{"formula": "CdHg4SeTe4", "sg": "R3m, #160", "case": "biaxially strained by +3% in the (11-20) plane", "xc": "r2SCAN", "remark": "without LO-TO splitting", "top optical phonon [cm-1]": 166}
{"formula": "Sn2SSeTe2", "sg": "P3m1, #156", "case": "biaxially strained by +2% in the (0001) plane", "xc": "r2SCAN+D3(BJ)", "remark": "without LO-TO splitting", "top optical phonon [cm-1]": 263}
{"formula": "Sn3MnO", "sg": "Pm-3m, #221", "xc": "PBEsol", "remark": "without LO-TO splitting", "top optical phonon [cm-1]": 138}
{"formula": "BaCaAs2", "sg": "P-6m2, #187", "xc": "SG4", "remark": "without LO-TO splitting", "top optical phonon [cm-1]": 223}
{"formula": "Ga2Se2Te", "sg": "I4_1md, #109", "xc": "PBEsol", "remark": "without LO-TO splitting", "top optical phonon [cm-1]": 283}
{"formula": "Ta2Nb7", "sg": "C2/m, #12", "case": "biaxially strained by -1% in the (100) plane", "xc": "r2SCAN", "remark": "without LO-TO splitting", "top optical phonon [cm-1]": 200}
{"formula": "LiCuSc2S4", "sg": "I-42m, #121", "case": "at the lattice parameters of LiCuSc2Se4", "xc": "optB88-vdW", "remark": "without LO-TO splitting", "top optical phonon [cm-1]": 298}
{"formula": "In3AlSb2As2", "sg": "C2", "case": "at 1 GPa", "xc": "r2SCAN", "remark": "without LO-TO splitting", "top optical phonon [cm-1]": 341}
{"formula": "NiSn", "sg": "P6_3/mmc, #194", "xc": "SG4", "remark": "without LO-TO splitting", "top optical phonon [cm-1]": 264}
{"formula": "Hf2InN", "sg": "P6_3/mmc, #194", "case": "biaxially strained by +2% in the (11-20) plane", "xc": "r2SCAN", "remark": "without LO-TO splitting", "top optical phonon [cm-1]": 526}
{"formula": "HgZn3SSe3", "sg": "Cm, #8", "xc": "Stillinger-Weber (force field)", "remark": "without LO-TO splitting", "top optical phonon [cm-1]": 430}
{"formula": "Rb2SBr4", "sg": "I4/mmm, #139", "xc": "HSE06", "remark": "without LO-TO splitting", "top optical phonon [cm-1]": 209}
{"formula": "Sc2PN", "sg": "P4/mmm, #123", "case": "at a pressure of 4.5 GPa", "xc": "HSE12", "remark": "without LO-TO splitting", "top optical phonon [cm-1]": 476}
{"formula": "W2TiCuAl8", "sg": "P312", "xc": "MACE-MPA-0 (machine-learned potential)", "remark": "without LO-TO splitting", "top optical phonon [cm-1]": 320}
{"formula": "B3NP2", "sg": "Imm2, #44", "case": "+2.4% [001] uniaxial strain", "xc": "r2SCAN", "remark": "without LO-TO splitting", "top optical phonon [cm-1]": 942}
{"formula": "Ba4MgZn", "sg": "P4/mmm, #123", "xc": "r2SCAN", "remark": "without LO-TO splitting", "top optical phonon [cm-1]": 162}
{"formula": "BSi2As", "sg": "I-42d, #122", "case": "(001) in-plane biaxial strain of +1.5%, no out-of-plane cell relaxation", "xc": "PET-MAD-S 1.6+D3(BJ) (machine-learned potential)", "remark": "without LO-TO splitting", "top optical phonon [cm-1]": 718}
{"formula": "CoB", "sg": "Pnma, #62", "case": "sheared by +4.5% between the [001] and [010] axes", "xc": "PBEsol", "remark": "without LO-TO splitting", "top optical phonon [cm-1]": 740}
{"formula": "CaMg2As2O8", "sg": "P-3", "xc": "MACE-MPA-0 (machine-learned potential)", "remark": "without LO-TO splitting", "top optical phonon [cm-1]": 970}
{"formula": "Mo6AlGe", "sg": "Pm-3, #200", "xc": "HSE06", "remark": "without LO-TO splitting", "top optical phonon [cm-1]": 358}
{"formula": "MnCo2Ge", "sg": "Fm-3m, #225", "case": "+0.8% [111] uniaxial strain", "xc": "r2SCAN", "remark": "without LO-TO splitting", "top optical phonon [cm-1]": 283}
{"formula": "KLiGa2S4", "sg": "I-4", "xc": "PET-OMAD-S (machine-learned potential)", "remark": "without LO-TO splitting", "top optical phonon [cm-1]": 361}
{"formula": "MnTiNbAu", "sg": "P4mm, #99", "xc": "r2SCAN", "remark": "without LO-TO splitting", "top optical phonon [cm-1]": 255}
{"formula": "Na2Pb2S3", "sg": "C2/m, #12", "xc": "r2SCAN", "remark": "without LO-TO splitting", "top optical phonon [cm-1]": 260}
{"formula": "Zn2Hg2SeTe3", "sg": "P3m1, #156", "case": "biaxially strained by -1.6% in the (10-10) plane", "xc": "PBEsol", "remark": "without LO-TO splitting", "top optical phonon [cm-1]": 192}
{"formula": "CsAgBr2", "sg": "P4/nmm, #129", "xc": "r2SCAN", "remark": "without LO-TO splitting", "top optical phonon [cm-1]": 157}
{"formula": "Cu2NiAl3", "sg": "P4/mmm", "xc": "HSE12s", "remark": "without LO-TO splitting", "top optical phonon [cm-1]": 361}
{"formula": "Hg5SSe4", "sg": "I-4, #82", "xc": "Stillinger-Weber (force field)", "remark": "without LO-TO splitting", "top optical phonon [cm-1]": 330}
{"formula": "ThOHI", "sg": "R-3m, #166", "xc": "HSE06+D3(BJ)", "remark": "without LO-TO splitting", "top optical phonon [cm-1]": 1295}
{"formula": "AgAlO2", "sg": "Pna2_1, #33", "case": "sheared by +3.6% between the [001] and [010] axes", "xc": "PBEsol", "remark": "without LO-TO splitting", "top optical phonon [cm-1]": 847, "experimental value": "unstrained AgAlO2 (3-layer polytype, R-3m): highest zone-centre phonon 711 cm⁻¹ (powder, Raman)"}
{"formula": "Mg3ZnSe4", "sg": "R-3m, #166", "xc": "r2SCAN", "remark": "without LO-TO splitting", "top optical phonon [cm-1]": 332}
{"formula": "Ta2NbTiN4", "sg": "Pmm2", "xc": "PBEsol", "remark": "without LO-TO splitting", "top optical phonon [cm-1]": 637}